Simulation summary

Calculations on Cs2PdS2 (No. 36) ((100) plane strained biaxially by -3.6%, remaining dimensions unchanged) with DFT-r2SCAN yield a theoretical bandgap of 1.27 eV.

Calculations on SrSnS2 (No. 26) with DFT-HSE06 yield a theoretical bandgap of 0.40 eV.

With DFT-HSE06, we obtain for NiCuAl (No. 74) (pressurized to 6 GPa) a theoretical bandgap of 0.00 eV.

Calculations on BaCaCuZn4Ge3 (No. 115) ((001) biaxial strain, ε = -1.5%) with DFT-HSE06 yield a theoretical bandgap of 0.00 eV.

With DFT-PBEsol, we obtain for ZrTi2VC4 (C2/m) (-3.6% biaxial strain in the (001) plane, other dimensions held) a theoretical bandgap of 0.00 eV.

With r²SCAN+D3(BJ), we obtain for InSiTe3 (No. 162) ((0001) plane strained biaxially by +1%, remaining dimensions unchanged) a theoretical bandgap of 0.67 eV.

Calculations on ZrPd2Ga (No. 225) with DFT-HSE06 yield a theoretical bandgap of 0.00 eV.

With DD-r²SCANH, we obtain for C14H16N2S6 (No. 2) (pressurized to 4 GPa) a theoretical bandgap of 1.77 eV.

With DFT (LDA), we obtain for Sr3Zn4Si2 (No. 12) ((001) biaxial strain, ε = +1.5%) a theoretical bandgap of 0.00 eV.

Calculations on Al2InGaSe2S2 (Cm) (Cm order with 0% unlike pairs) with HSE06+D3 yield a theoretical bandgap of 2.28 eV.

Calculations on MgHg2Zn3Te6 (P3m1) with DFT-HSE06 yield a theoretical bandgap of 1.13 eV.

With DFT-HSE06, we obtain for Ni9AuSn2 (No. 164) a theoretical bandgap of 0.00 eV.

With DFT-r2SCAN, we obtain for Cs2NbI6 (No. 225) ((110) biaxial strain, ε = +1.2%) (remark: doubtful: a missing or small moment may come from starting with too little spin, or none) a theoretical bandgap of 0.00 eV.

Calculations on ordered Rb0.5K0.5P3 (No. 97) with evGW0@r²SCAN yield a theoretical bandgap of 2.31 eV.

With r²SCAN+rVV10, we obtain for Ti2Ir (No. 140) (in the unit cell of Zr2Ir) a theoretical bandgap of 0.00 eV.

With DFT-HSE06, we obtain for distrontium iridium tetroxide (Sr2IrO4) (No. 123) ((100) biaxial strain, ε = -3%) a theoretical bandgap of 1.74 eV. When unstrained Sr2IrO4 (K2NiF4-type layered perovskite, I41/acd) is measured, the band gap is 0.41 eV (single crystal, 10 K, reflectance spectroscopy with Kramers-Kronig analysis).

Calculations on Hf6HgBi2 (No. 189) with HSEsol yield a theoretical bandgap of 0.00 eV.

With SCAN, we obtain for CrB-type scandium monosilicide (pressurized to 2 GPa) a theoretical bandgap of 0.00 eV. Experimentally, ScSi (Cmcm) at ambient pressure has a band gap of 0 eV (metallic, no gap).

With DFT (LDA), we obtain for B3N2P (No. 42) (pressurized to 3 GPa) a theoretical bandgap of 0.00 eV.

Calculations on HfIrFeB2 (No. 119) with DFT-r2SCAN yield a theoretical bandgap of 0.00 eV.

With PBEsol+D3, we obtain for In2Ga2BAs5 (No. 5) a theoretical bandgap of 0.00 eV.

With DFT-HSE06, we obtain for Ti5WMn4 (No. 123) (pressurized to 12 GPa) a theoretical bandgap of 0.00 eV.

With MS2, we obtain for ordered Cs0.75Na0.25Te (No. 71) a theoretical bandgap of 0.65 eV.

With DD-r²SCANH, we obtain for Ag3CuS2 (No. 88) a theoretical bandgap of 1.94 eV. In the lab, Ag3CuS2 (tetragonal, I41/amd) shows a band gap of 1.05 eV (298 K, direct, approximate value).

Calculations on silicon dioxide (SiO2) (No. 230) ((111) biaxial strain, ε = -1.5%) with DFT-r2SCAN yield a theoretical bandgap of 6.44 eV. Experimentally, unstrained SiO2 (phase not stated) has a band gap of 9.0 eV (300 K).

Calculations on MnIn2S2Se2 (No. 5) (120° spin spiral) with DFT-HSE06 yield a theoretical bandgap of 2.07 eV.

Calculations on ordered Al2Te1.5Se1.5 (No. 8) with DSH yield a theoretical bandgap of 3.35 eV.

With LMBJ, we obtain for HgZn4S2Te3 (No. 8) a theoretical bandgap of 1.62 eV.

Calculations on HfZr2PtSe8 (No. 1) with GW (G0W0@PBEsol) yield a theoretical bandgap of 0.91 eV.

With DFT-r2SCAN, we obtain for Li2SiS2Se (Imm2) a theoretical bandgap of 2.35 eV.

Calculations on beta-diindium triselenide (No. 166) with LDA (VWN) yield a theoretical bandgap of 0.00 eV. Experiment gives it a band gap of 1.42 eV (β, single crystal, extrapolated to 0 K, assuming intrinsic conduction, electrical conductivity).

Calculations on HfVSeTe3 (No. 6) (in the unit cell of HfNbSeTe3) with DFT-HSE06 yield a theoretical bandgap of 0.00 eV.